First-principles data

PBE run on rhombohedral BaCeO₂F₂ (space group R3m, no. 160) finished: V/N = 16.9 Å³ per atom
PBE+D3(BJ) run on hexagonal NbWS₄ (space group P-6m2, no. 187) finished: V/N = 18.0 Å³ per atom
SCAN run on Ga3As2Sb (space group P3m1) finished: V/N = 24.7 Å³ per atom
Tersoff (force field) run on tetragonal silica (space group I-4, no. 82) finished: V/N = 16.7 Å³ per atom [lab value: SiO2 (P3121): volume = 12.56 Å³/atom (diffraction)]
PBE+D3 run on w-BN (space group P63mc) finished: V/N = 5.9 Å³ per atom [lab value: BN (F-43m): volume = 5.91 Å³/atom (diffraction)]
rev-vdW-DF2 run on monoclinic TaPtTe₄ (space group P2/m, no. 10) finished: V/N = 28.5 Å³ per atom
PBEsol run on orthorhombic W₄Mo₃ (space group Fmm2, no. 42), -1% uniaxial strain parallel to [010] finished: V/N = 15.5 Å³ per atom
MEAM (force field) run on orthorhombic Co₇Cu₃ (space group Amm2, no. 38), +2% uniaxial strain parallel to [010] finished: V/N = 11.5 Å³ per atom
r²SCAN run on rhombohedral KLiTa₂O₆ (space group R3, no. 146) finished: V/N = 12.4 Å³ per atom
PBE+D3(BJ) run on gray selenium (Se), +2% uniaxial strain parallel to [0001] finished: V/N = 24.1 Å³ per atom [lab value: unstrained Se (P3221): volume = 27.10 Å³/atom (diffraction)]
PBE+U run on tetragonal Cs₂K₄Co₂O₅ (space group P4₂/mnm, no. 136) finished: V/N = 21.7 Å³ per atom
PBE+U run on orthorhombic NiRhF₅ (space group Cmcm, no. 63) finished: V/N = 13.4 Å³ per atom